{"formula": "orthorhombic chromium tetraboride", "sg": "Immm, no. 71", "xc": "PET-OMat-S (machine-learned potential)", "V/N [Å³ per atom]": 7.4, "observed": "volume 7.45 Å³/atom (diffraction)"}
{"formula": "orthorhombic NiCu5", "sg": "Amm2, no. 38", "xc": "PBEsol", "V/N [Å³ per atom]": 11.1}